| Formula | Symmetry | Case | lab value | Theory | Remark | Result |
|---|---|---|---|---|---|---|
| O1-NiO2 | - | - | - | r2SCAN+U+rVV10 | - | density 5.21 g/cm³; energy above competing phases 156 meV/atom |
| YZr2N3 | Immm | (103) surface | - | r²SCAN | - | surface energy 1.43 J/m2 |
| Cd2AgTlSe4 | Cm, no. 8 | - | - | Boltzmann equation in the hybrid HSE06 | k-mesh untested | ratio of the best direction's lattice thermal conductivity to the worst's at 300 K by the Boltzmann equation in HSE06 1.29; lattice thermal conductivity in its worst direction at 300 K by the Boltzmann equation in HSE06 1.25 W/(m K); mean lattice thermal conductivity at 300 K by the Boltzmann equation in HSE06 1.44 W/(m K) |
| Cu5Au6In | P2/m | - | - | r²SCAN | - | net magnetic moment 0.00 μB/atom |
| CsIrP | P4/nmm | - | - | r²SCAN | - | formation energy -0.64 eV/atom |
| Ni6FeZr2 | C2/m, no. 12 | (13-1)-oriented surface | - | r²SCAN | - | work function 3.97 eV |
| Al4Ga4Mn4Y | I4/mmm, no. 139 | wavelength: 555, thickness: 10 | - | r²SCAN | - | least plasma energy over polarisations 1.45 eV; ratio of the second-greatest to the greatest of the three principal plasma energies 0.91; reflectance at 555 nm 55 %; plasmonic quality −ε1/ε2 at 555 nm 0.05; lightness L* 79; redness a* 1 |
| Sc5SbSe4 | Immm, no. 71 | - | - | r²SCAN | - | phonon-limited resistivity at 300 K along the best direction in r2SCAN 49.56 μΩ cm; ratio of the highest to the lowest resistivity by direction in r2SCAN 1.24; phonon-limited resistivity at 77 K by Ziman's formula in r2SCAN 10.87 μΩ cm; rise of the phonon-limited resistivity with temperature at 300 K in r2SCAN 0.349 % per K; Drude lifetime of the electrons at 300 K in r2SCAN 4.0 fs; plasma energy in r2SCAN 4.68 eV |
| InAsS4 | P2/m, no. 10 | - | - | HSE06 | - | calculated band gap 0.11 eV |
| Ti5GeSi2 | I4/mcm, no. 140 | (001)-oriented surface | - | r²SCAN | - | work function 4.39 eV |
| Li2CdGeO4 | Pmn21 | - | - | r2SCANh | - | static dielectric constant 7.0 |
| Ti2AlO5 | Cmcm, no. 63 | - | - | r2SCAN+U | - | formation energy -3.25 eV/atom |
| Cd5OS4 | I-4, no. 82 | - | - | r²SCAN | - | density 5.06 g/cm³; energy above competing phases 39 meV/atom; cohesive energy 2.86 eV/atom |
| Cd3Mg2TeS4 | Cmc21, no. 36 | temperature: 300, grain: 20, mass of: Mg, mass: 112.4 | - | Boltzmann equation in r2SCAN, with Mg's mass set to 112.4 | - | mean lattice thermal conductivity in grains of 20 nm at 300 K by the Boltzmann equation in r2SCAN, with one element's mass changed 1.29 W/(m K) |
| SrSbO2Cl | Cmcm | temperature: 300, mass of: Sr, mass: 207.2 | - | Boltzmann equation in r2SCAN+rVV10, with Sr's mass set to 207.2 | - | mean lattice thermal conductivity at 300 K by the Boltzmann equation in r2SCAN, with one element's mass changed 3.97 W/(m K); lattice thermal conductivity in its best direction at 300 K by the Boltzmann equation in r2SCAN, with one element's mass changed 7.05 W/(m K); lattice thermal conductivity in its worst direction at 300 K by the Boltzmann equation in r2SCAN, with one element's mass changed 1.74 W/(m K); ratio of the best direction's lattice thermal conductivity to the worst's at 300 K by the Boltzmann equation in r2SCAN, with one element's mass changed 4.05; mean lattice thermal conductivity with one isotope of each element at 300 K by the Boltzmann equation in r2SCAN, with one element's mass changed 4.00 W/(m K); mean width of the phonons, as a share of their frequency, at 300 K by the Boltzmann equation in r2SCAN, with one element's mass changed 2.04 % |
| CaTe3O8 | C2/c | - | - | HSE06 | - | net magnetic moment 0.00 μB/atom |
| PtBa | P63/mmc, no. 194 | (20-21)-oriented surface | - | r2SCAN+rVV10 | - | surface energy 0.88 J/m2 |
| Ti4N | C2/m | - | - | r²SCAN | - | volume 14.5 Å³/atom |
| 4H-ZnS | - | - | ZnS (F-43m): highest zone-centre phonon 277 cm⁻¹ (Raman scattering at room temperature) | r2SCANh | without LO-TO splitting | highest zone-center phonon frequency 345 cm-1 |
| Ag3BO3 | R-3c, no. 167 | - | - | r²SCAN | - | electronic permittivity by r2SCAN 5.00 |
| GaCo5Mn4 | P4/mmm, no. 123 | (101)-oriented surface | - | r²SCAN | - | work function 3.91 eV |
| Sc3AsTe | P21/m, no. 11 | - | - | r2SCAN+rVV10 | the magnetic order is undecided | largest atomic moment 0.22 μB; magnetisation 0.00 T; size of the spin polarisation at Fermi level 0.00 %; lead of parallel spins over the best other order -3 meV per magnetic atom |
| scheelite-type WBaO4 | I41/a, no. 88 | - | - | a photodiode's simulation (drift-diffusion, with HSE06's gap and AMSET on r2SCAN's bands) | - | bandwidth-efficiency product 0.00 GHz; quantum efficiency at 355 nm 0.00 % |
| Zr4BN2 | Cmcm | - | - | phonons alone in r2SCAN, at 300 K | - | mean free path of electrons at 300 K in r2SCAN, with any correction for spin-orbit coupling 5.6 nm; phonon-limited resistivity at 300 K 48.76 μΩ cm |